Calculated properties

Formula  Space group  Case  experiment  Method  Remark  Calculated energy band gap [eV]
HfWN₂  No. 187  (11-20) surface, 3.7 Å film  -  DFT-PBEsol  -  0.00
Mg₂Sn₅GeO₈  No. 6  -  -  HSE06@PBE  -  1.10
Ga₄AlIn₃N₈  No. 166  -  -  PBEsol+D3  -  0.46
CaLi₂  No. 139  (100) surface, 9.5 Å film  -  DFT-PBEsol  -  0.00
Pb2SSe  P4/mmm  (110) surface, 9.0 Å film  bulk PbS0.5Se0.5 (alloy, Fm-3m): band gap 0.33 eV (300 K)  HSE06@PBE  -  1.25
rh-In₂O₃  -  (0001) surface, 9.8 Å film  bulk In2O3 (corundum type, R-3c): band gap 3.0 eV (approximate)  optB88-vdW  -  1.31
ordered Sn₀.₅Ge₀.₅N  No. 46  (010) surface, 11.5 Å film  -  HSE06+D3(BJ)  -  1.24
InGaN2  Pmn21  (100) surface, 6.7 Å film  In0.5Ga0.5N (alloy, wurtzite, P63mc): band gap 1.75 eV (film, 295 K, optical absorption)  DFT-PBEsol  -  0.94
KYS₂  No. 166  -  KYS2 (R-3m): band gap 4.01 eV (doped, band edge in photoluminescence excitation)  DFT-r2SCAN  -  2.77
SnPt₃S₃Se₃Te₂  No. 6  -  -  DFT-PBEsol  -  0.00
TaSnS₂Se₂  No. 6  two-dimensional structure, 1 layer  -  rev-vdW-DF2  -  0.00
ZrScN₂  No. 123  -  -  PW91  -  0.00
Li₄NH  No. 88  (001) surface, 4.9 Å film  -  PBE0@PBE  -  2.67
OsRuAl4  C2/m  (100) surface, 12.5 Å film  -  MS2  -  0.00
stishovite (SiO2)  P42/mnm  (001) surface, 6.7 Å film  bulk SiO2 (P42/mnm): optical gap 8.75 eV (single crystal, 290 K, optical absorption threshold)  DFT-PBEsol  -  2.31
ordered Mg₀.₅Zn₀.₅Te  No. 160  -  -  HSE06@PBE  -  2.20
HgMg₃Zn₂S₄Se₂  No. 8  -  -  HSE06+D3(BJ)-ATM  -  2.28
TlI  No. 225  -  TlI (Cmcm): band gap 2.79 eV  DFT-HSE06  -  2.87
B₄Sb₃P  No. 215  -  -  PBE+D4  -  0.87
Sn₃Ge₃Se₃TeS₂  No. 38  -  -  RPBE  doubtful: the gap is so narrow that the bands may be crossed or inverted  0.10
MgHgZnTe₃  No. 156  (11-20) surface, 6.7 Å film  -  HSE06@PBE  -  2.25
CuPt-ordered InGaP2  R3m  (11-20) surface, 4.0 Å film  bulk Ga0.5In0.5P (CuPt-ordered, R3m): band gap 1.85 eV (298 K, ordered alloy, smallest gap observed)  DFT-PBE  -  1.86
ordered GaTe₀.₅Se₀.₅  No. 160  two-dimensional structure, 3 layers  GaTe0.5Se0.5 (alloy, monoclinic, C2/m): band gap 1.8 eV (nanostructure, photoluminescence)  PBE0@PBE  -  1.72
NbW2S4Se2  Cm  sheet, 1 layer  -  DFT (LDA)  -  0.00